Formula & Space group & Case & Functional & Remark & Result & lab value \\
\hline
GdFeO3-type O$_{3}$VY & - & - & DFT (r2SCAN) & - & largest spin moment on one atom 1.617 μB & ordered moment 1.72 μB (low-temperature perovskite phase (below 75 K), single crystal, for V, neutron diffraction magnetic refinement) \\
Fe$_{2}$Nb$_{2}$O$_{7}$ & C2/m & (010) surface plane, film thickness 12.1 Å & HSEsol & - & largest spin moment on one atom 3.608 μB & - \\
O$_{7}$Si$_{2}$TiY & C2 & - & PBEsol+U & - & largest spin moment on one atom 0.921 μB & - \\
AlFeO$_{4}$ & I4$_{1}$md & - & WC & not the ground state & largest spin moment on one atom 2.090 μB & - \\
CrH$_{6}$Sc$_{2}$ & Fm-3m & neutral v$_{\mathrm{H}}$, supercell size: 36 atoms & DFT-PBEsol & doubtful: the result may have an error that comes from the set-up or the analysis & largest spin moment on one atom 0.121 μB & - \\
Cl$_{6}$Cs$_{2}$FeNa & I4/mmm & - & DFT-PBEsol & - & largest spin moment on one atom 3.900 μB & Cl6Cs2FeNa (Fm-3m): ordered moment 3.4 μB (for Fe, 1.5 K, neutron powder diffraction) \\
CrMnO$_{6}$Y$_{2}$ & P2$_{1}$/c & (010) surface plane, film thickness 8.5 Å & r2SCAN+rVV10 & not the ground state & largest spin moment on one atom 3.370 μB & - \\
HfSe$_{8}$Ti$_{2}$V & P2/m & 2D slab, number of layers: 2 & HISS & - & largest spin moment on one atom 1.832 μB & - \\
EuGe$_{3}$Pd & I4mm & - & DFT (r2SCAN) & - & largest spin moment on one atom 6.841 μB & - \\
Fe$_{2}$Ni$_{2}$Pt & P4mm & - & DFT-PBEsol & - & largest spin moment on one atom 2.695 μB & - \\
Co$_{2}$Ge$_{3}$O$_{8}$ & C2/m & (100) surface plane, film thickness 4.8 Å & DFT (r2SCAN) & - & largest spin moment on one atom 2.457 μB & - \\
CKO$_{5}$Pu & P6$_{3}$/mmc & - & vdW-DF2 & - & largest spin moment on one atom 3.176 μB & - \\
Ca3CrN3 & Cmcm & neutral N vacancy (site 2 of 2), 28-atom cell & DFT-PBEsol & doubtful: differences from other cells or methods may come from unequal k-meshes, smearings or other settings & largest spin moment on one atom 0.702 μB & - \\
Fe2HfF8 & I-42m & (110) surface, 7.0 Å film & HISS & - & largest spin moment on one atom 3.575 μB & - \\
CaMnOS & Cmc21 & - & hybrid DFT (HSE06) & not the ground state & largest spin moment on one atom 4.153 μB & - \\
AgLiMn$_{2}$S$_{8}$Zr$_{2}$ & Imm2 & - & BEEF-vdW & not the ground state & largest spin moment on one atom 3.744 μB & - \\
In$_{4}$MnS$_{8}$Sn & R3m & neutral v$_{\mathrm{S}}$ (next to 3 In and 1 Sn), supercell size: 28 atoms & hybrid DFT (HSE06) & not the ground state & largest spin moment on one atom 4.271 μB & - \\
Gd$_{2}$O$_{5}$Zr & Cmcm & - & HSEsol & - & largest spin moment on one atom 6.909 μB & - \\
CsCuF3 & P4/mbm & (101) surface, 10.0 Å film & r2SCAN+D3(BJ) & - & largest spin moment on one atom 0.770 μB & - \\
L12 Al$_{3}$U & - & (111) surface plane, film thickness 4.9 Å & DFT-PBEsol & not the ground state; doubtful: differences from other cells or methods may come from unequal k-meshes, smearings or other settings & largest spin moment on one atom 1.965 μB & - \\
UO2Cl & - & sheet & optB86b-vdW+U+SOC & - & largest spin moment on one atom 0.829 μB; largest orbital moment on one atom, in size 1.713 μB & - \\
Mo$_{2}$O$_{9}$Zn$_{3}$ & P2$_{1}$/m & Bi$_{\mathrm{Zn}}$ (site 2 of 3), substituted fraction x = 1/6 & hybrid DFT (HSE06) & doubtful: differences from other cells or methods may come from unequal k-meshes, smearings or other settings & largest spin moment on one atom 0.203 μB & - \\
RbSe$_{2}$Ti & C2/c & (001) surface plane, film thickness 5.5 Å & GAM & - & largest spin moment on one atom 0.919 μB & - \\
S$_{3}$SnTeV & P3m1 & neutral Va$_{\mathrm{S}}$ (site 1 of 3), supercell size: 24 atoms & DFT (r2SCAN) & doubtful: the cell, or its vacuum, may be too small for this result & largest spin moment on one atom 1.671 μB & - \\